PBE+D3(BJ) predicts that Cu2PBr in P-6m2 has a volume of 20.1 Å³/atom.

DFT-PBEsol gives SnSiGe2 in Cm a volume of 24.7 Å³/atom.

DFT (r2SCAN) predicts that double perovskite barium yttrium niobate (biaxial ε∥ = +1.5%, (001) plane) has a volume of 15.5 Å³/atom. In experiments on unstrained Ba2YNbO6 (Fm-3m), the volume is 14.99 Å³/atom (diffraction).

CHGNet 0.3.0 (machine-learned potential) predicts that 4H-Si in P63/mmc (+3% biaxial strain in the (11-20) plane) has a volume of 21.1 Å³/atom. As measured, unstrained Si (Fd-3m) has a volume of 20.02 Å³/atom (298 K, diffraction).

DFT (r2SCAN) predicts that A-type lanthanum sesquioxide has a volume of 16.4 Å³/atom. As measured, La2O3 (Ia-3) has a volume of 18.62 Å³/atom (diffraction).

WC gives BiMgCsH6 in P3m1 a volume of 18.1 Å³/atom.

DFT-PBE predicts that lithium metaniobate (LiNbO3) in Amm2 has a volume of 12.6 Å³/atom. In the lab, LiNbO3 (R3c) shows a volume of 10.55 Å³/atom (diffraction).

MACE-MPA-0 (machine-learned potential) predicts that Hg2Zn5S6Se in R3m (-1.5% biaxial strain in the (0001) plane) has a volume of 22.0 Å³/atom.

DFT-PBE gives Cr3Te4 in C2/m (biaxial ε∥ = -1%, (010) plane) a volume of 24.4 Å³/atom.

PET-OMat-S (machine-learned potential) predicts that Ga6BSi2 in P-62m has a volume of 16.5 Å³/atom.

DFT-PBEsol predicts that Ta6O in C2/m (biaxial ε∥ = -3%, (001) plane) has a volume of 15.5 Å³/atom.

PET-OMat-S (machine-learned potential) predicts that ZnAgH3 in Pm-3m has a volume of 9.7 Å³/atom.

DFT (LDA) predicts that MoSnTe4 in P-6m2 has a volume of 26.9 Å³/atom.

DFT-PBE gives Cd2RbAsS in I-4m2 a volume of 33.2 Å³/atom.

PET-OMat-S (machine-learned potential) predicts that Rh4PbAs in R-3m has a volume of 17.8 Å³/atom.

MACE-MPA-0 (machine-learned potential) gives Ta2ZrCaO8 in C2 a volume of 12.1 Å³/atom.

DFT-PBE predicts that TiPbCu2O4 in I-4m2 (at 5 GPa) has a volume of 12.7 Å³/atom.

DFT (LDA) gives AlGaCu in Fmmm a volume of 14.3 Å³/atom.

DFT (LDA) gives ZrMoN2 in P-6m2 a volume of 10.5 Å³/atom.

PBE+D3(BJ) predicts that Al4TeSeS2 in P3m1 has a volume of 24.3 Å³/atom.

PET-OMat-S (machine-learned potential) gives Ga2YN3 in P3m1 a volume of 13.9 Å³/atom.

DFT-PBE predicts that MoW3N4 in Pmm2 (biaxial ε∥ = +1.6%, (100) plane) has a volume of 10.6 Å³/atom.

DFT-PBE predicts that GaCoCr2 in Fm-3m (at 6 GPa) has a volume of 12.5 Å³/atom.

optB88-vdW predicts that 3R-tungsten(IV) sulfide in R3m (uniaxial strain ε = -1.6% along [11-20]) has a volume of 18.3 Å³/atom. As measured, unstrained WS2 (R3m) has a volume of 17.74 Å³/atom (diffraction).